DFT results

optB86b-vdW gives tetragonal La1 Ru1 Si1 [#129] a theoretical energy gap of 0.00 eV.

HSE gives tetragonal Mg3 Si1 Te1 [#129] a theoretical energy gap of 1.31 eV.

HSE predicts that BaMg(SO4)2 [P-3] has a theoretical energy gap of 8.08 eV.

r²SCAN predicts that trigonal Gd1 Li3 Sb2 [#164] has a theoretical energy gap of 0.20 eV.

HSE gives CaEr2O4 [Pnma] (remark: 4f levels left out) a theoretical energy gap of 5.39 eV.

GW (G0W0 from r2SCAN) gives K2NiF4-type Sr₂ZrO₄ a theoretical energy gap of 5.40 eV.

HSE gives trigonal B9 Ga4 N9 S4 [#156] a theoretical energy gap of 2.56 eV.

r²SCAN predicts that orthorhombic Ga1 O2 Tl1 [#19] has a theoretical energy gap of 3.13 eV.

DD-r2SCANH with spin-orbit coupling predicts that orthorhombic Al1 As2 Cu1 Na2 [#72] has a theoretical energy gap of 1.69 eV.

r2SCAN+rVV10 predicts that Rb2La2TiS6 [P-31m] has a theoretical energy gap of 1.78 eV.

r²SCAN predicts that monoclinic Rh1 Sn4 [#11] has a theoretical energy gap of 0.00 eV.

r²SCAN predicts that orthorhombic C1 Mn3 Nb2 Ta1 [#43] has a theoretical energy gap of 0.00 eV.

DD-r2SCANH gives monoclinic F2 Na5 O4 V1 [#4] a theoretical energy gap of 8.49 eV.

GGA-PBE predicts that AlSeI [Pmn21] has a theoretical energy gap of 1.92 eV.

r²SCAN gives monoclinic Cs1 N9 Sr1 [#15] a theoretical energy gap of 4.24 eV.

HSE predicts that hexagonal C2 Cl1 Sc3 [#194] has a theoretical energy gap of 1.25 eV.

r²SCAN gives K2NaScP2 [Ibam] a theoretical energy gap of 1.71 eV.

HSE gives trigonal Cs1 Cu3 Te2 [#164] a theoretical energy gap of 2.15 eV.

r²SCAN gives rhombohedral Ba3 Mn2 O8 [#166] a theoretical energy gap of 1.98 eV.

HSE gives KMgBe3F9 [R3] a theoretical energy gap of 9.70 eV.

HSE predicts that Tl2Pb6Te7 [Fm-3m] has a theoretical energy gap of 0.00 eV.

r²SCAN predicts that SrCo2AlO6 [C2/m] has a theoretical energy gap of 0.15 eV.

r2SCAN+rVV10 gives orthorhombic Cr1 I2 [#71] a theoretical energy gap of 1.21 eV.

HSE gives orthorhombic F2 O3 Os1 [#46] a theoretical energy gap of 3.65 eV.

Measurements on Ca1 O1 S1 Zn1 (P63mc) find a band gap of 4.27 eV (powder, diffuse reflectance). r2SCANh gives rhombohedral Ca1 O1 S1 Zn1 [#160] a theoretical energy gap of 3.91 eV.

r2SCAN+U predicts that Li3MnCl5 [P2/m] has a theoretical energy gap of 2.86 eV.

r2SCAN+rVV10 predicts that triclinic Mn1 Na1 Ni1 O4 [#2] has a theoretical energy gap of 0.53 eV.

HSE gives hexagonal F5 P1 [#194] a theoretical energy gap of 10.08 eV.

r²SCAN predicts that orthorhombic In1 Pd2 [#62] has a theoretical energy gap of 0.00 eV.

HSE gives CsKTe [Pbca] a theoretical energy gap of 2.81 eV.

HSE gives tetragonal O4 Re1 Tl1 [#125] a theoretical energy gap of 3.64 eV.

r2SCAN+U+rVV10 gives tetragonal Be1 I2 [#137] a theoretical energy gap of 3.41 eV.